First-principles data

As measured, Ca4GdO(BO3)3 (Cm) has a static permittivity of 9.4 (along a, capacitance at 100 kHz). LDA predicts that Ca4GdO(BO3)3 [Cm] has a low-frequency dielectric constant of 10.9.